Calculated properties

HSE06@PBE gives a (100) slab of ordered Ge0.75Si0.25 (C2/m) (19.5 Å slab, dangling bonds saturated with H) a calculated bandgap of 1.25 eV.

PBE predicts that a (0001) slab of hcp iron (P63/mmc) (5.7 Å slab) (remark: doubtful) has a calculated bandgap of 0.00 eV. When bulk Fe (phase not stated) is measured, the band gap is 0 eV (a metal, no gap).

LDA gives Sn2SSe3 (C2/m) a calculated bandgap of 0.33 eV.

rev-vdW-DF2 predicts that the (11-20) surface of Ga3AlN4 (P3m1) (6.3 Å film) has a calculated bandgap of 1.99 eV. Experimentally, Ga3AlN4 (alloy, P63mc) has a band gap of 3.95 eV (film, 106 nm, 300 K, spectroscopic ellipsometry).

HSE06@PBE gives InBPSb (P3m1) a calculated bandgap of 0.79 eV.

r²SCAN gives the (010) surface of MgCuAl2 (Cmcm) (13.8 Å film) a calculated bandgap of 0.00 eV.

PBE gives a (11-20) slab of ordered Cd0.5Zn0.5S (R3m) (3.9 Å slab) a calculated bandgap of 2.61 eV.

HSE06 predicts that the (010) surface of ScAlN2 (Pmmn) (8.7 Å film) has a calculated bandgap of 2.34 eV.

PBEsol predicts that the Au-Cu compound AuCu3 (R-3m) has a calculated bandgap of 0.00 eV. As measured, AuCu3 (phase not stated) has a band gap of 0 eV (metallic, no gap).

HSE06@PBE predicts that a (10-10) slab of 2H-zinc selenide (3.4 Å slab) has a calculated bandgap of 3.30 eV. Experiment gives ZnSe (P63mc) a band gap of 2.87 eV (at 15 K, by transmission spectroscopy, on a single crystal).

PBE gives ordered Hf0.75Zr0.25Se0.5S0.5Te (Cm) a calculated bandgap of 0.00 eV.

PBEsol predicts that the (10-10) surface of Ti2Ga (P63/mmc) (15.5 Å film) has a calculated bandgap of 0.00 eV.